{"compound": "VSSe", "space_group": "P3m1", "method": "r²SCAN+D3(BJ)", "theoretical density [g/cm^3]": 4.757, "⟨dNN⟩ [Å]": 2.408, "a-axis lattice constant [Å]": 3.247, "length of lattice vector c [Å]": 24.78, "average V-site bond length (6 nearest neighbors) [Å]": 2.420}
{"compound": "AgAcOS", "space_group": "P4/nmm", "method": "MACE-MPA-0+D3(BJ) (machine-learned potential)", "C11 [GPa]": 161.6, "C12 [GPa]": 54.09, "C13 [GPa]": 61.80, "C33 [GPa]": 98.92, "C44 [GPa]": 41.26}
{"compound": "Mo2Ti2S5Se3", "space_group": "P3m1", "system": "+2.25% shear strain between [11-20] and [1-100]", "method": "r²SCAN+D3(BJ)", "remark": "without LO-TO splitting", "top zone-centre optical mode [1/cm]": 446}
{"compound": "NaSr2InI2Br4", "space_group": "P1", "system": "at 0.5 GPa", "method": "DD-r²SCANH", "theoretical bandgap energy [eV]": 5.17}
{"compound": "VNbC", "space_group": "P4/nmm", "method": "rSCAN", "average volume per atom [Å^3/atom]": 12.3}
{"compound": "SnFe4Y2Si3", "space_group": "Amm2", "method": "DFT-r2SCAN", "theoretical density [g/cm^3]": 5.940, "⟨dNN⟩ [Å]": 2.539, "a-axis lattice constant [Å]": 5.631, "lattice parameter b [Å]": 5.603, "length of lattice vector c [Å]": 10.71, "average Fe-site bond length (6 nearest neighbors) [Å]": 2.472}
{"compound": "orthorhombic LaGaO3", "space_group": "Pnma", "system": "+1.2% shear strain between [100] and [010]", "method": "DFT-HSE06", "theoretical minimum direct energy gap [eV]": 5.591, "experiment": "unstrained LaGaO3 (Pnma): band gap 4.4 eV"}
{"compound": "AlB2-type VB2", "space_group": "P6/mmm", "method": "DFT-PBEsol", "density of states N(E) averaged over approximately EF ± 0.4 eV [states/eV per atom]": 0.389, "intraband plasma frequency ωp (isotropic average) [eV]": 6.163, "in-plane Drude plasma frequency [eV]": 5.875, "free-carrier plasma energy in the c direction [eV]": 6.702, "direction-averaged ρλ [10⁻¹⁶ Ω m²]": 7.115, "basal-plane ρλ [10⁻¹⁶ Ω m²]": 7.605}